Within DFT-PBE, orthorhombic Ag$_3$Cu$_2$In$_2$Ni in Amm2 is found to have a volume of 16.7 Å³ per atom. Experimentally, unstrained SiC (F-43m) has a volume of 10.35 Å³/atom (diffraction). 3C-silicon carbide (+2% (111) biaxial strain) was studied in rSCAN, where its volume equals 10.7 Å³ per atom. tetragonal La$_2$O$_6$RuV in P4/mmm was studied in DFT-PBE, where its volume equals 12.3 Å³ per atom. Sr2ZrNbO6 in P4/mmm (at 8 GPa) was studied in DFT (LDA), where its volume equals 12.9 Å³ per atom. Within DFT-r2SCAN, tetragonal SiSn$_3$ in P$\bar{4}$m2 is found to have a volume of 31.1 Å³ per atom. orthorhombic NiSiW in Amm2 was studied in PET-OMAD-S (machine-learned potential), where its volume equals 12.2 Å³ per atom. Mg4GdZn8 in C2/m was studied in PBE+U, where its volume equals 18.2 Å³ per atom. Within MACE-MPA-0 (machine-learned potential), orthorhombic AsNi$_2$P in Amm2 (Amm2 chemical order, 39% hetero-pairs) is found to have a volume of 13.6 Å³ per atom. When InVO4 (Cmcm) is measured, the volume is 13.53 Å³/atom (diffraction). InVO4 in Cmmm was studied in DFT (LDA), where its volume equals 11.0 Å³ per atom. tetragonal Al$_2$HfMgO$_6$ in P4/mmm was studied in PET-OMAD-S (machine-learned potential), where its volume equals 9.5 Å³ per atom. cubic iron palladium in Pm$\bar{3}$m (under 3 GPa) was studied in DFT-r2SCAN (remark: not the ground state), where its volume equals 13.8 Å³ per atom. Within DFT-PBE, monoclinic CdCo$_3$O$_4$ in Pm (remark: not the ground state) is found to have a volume of 12.9 Å³ per atom. Within rev-vdW-DF2, trigonal Ge$_2$InTe$_5$Y in P3m1 is found to have a volume of 30.1 Å³ per atom. cubic AgMgTiTl in F$\bar{4}$3m was studied in DFT-r2SCAN, where its volume equals 19.2 Å³ per atom. Within DFT-PBEsol, monoclinic La$_4$O$_9$Y$_2$ in C2/m (-0.75% (001) biaxial strain) is found to have a volume of 14.8 Å³ per atom. Within PET-OMat-S (machine-learned potential), tetragonal Ba$_2$CuSe$_6$Te in I4/m (under 1 GPa) is found to have a volume of 28.6 Å³ per atom. Within MACE-MPA-0 (machine-learned potential), Sn5SeTe4 in R-3m (+1% biaxial strain in the (0001) plane) is found to have a volume of 31.9 Å³ per atom. When As (R-3m) is measured, the volume is 21.53 Å³/atom (diffraction). cubic arsenic in Im$\bar{3}$m was studied in MS2, where its volume equals 17.8 Å³ per atom. tetragonal FeMnNi$_6$ in P4/mmm (-3.6% (001) biaxial strain) was studied in PET-OMat-S (machine-learned potential), where its volume equals 10.7 Å³ per atom. rhombohedral Cd$_2$SSe in R$\bar{3}$m was studied in DFT (LDA), where its volume equals 20.2 Å³ per atom. Within DFT-PBEsol, ZrNb5N6 in R32 (at 6 GPa) is found to have a volume of 10.4 Å³ per atom. tetragonal Fe$_3$Mn in P4/mmm (+2% (110) biaxial strain) was studied in RPBE, where its volume equals 11.7 Å³ per atom. trigonal Cd$_3$Se$_4$Zn in P3m1 was studied in PET-OMat-S (machine-learned potential), where its volume equals 28.3 Å³ per atom. Experiment gives GeO2 (P3121) a volume of 13.54 Å³/atom (298 K, diffraction). Within DFT (LDA), α-quartz GeO2 in P3121 is found to have a volume of 12.4 Å³ per atom.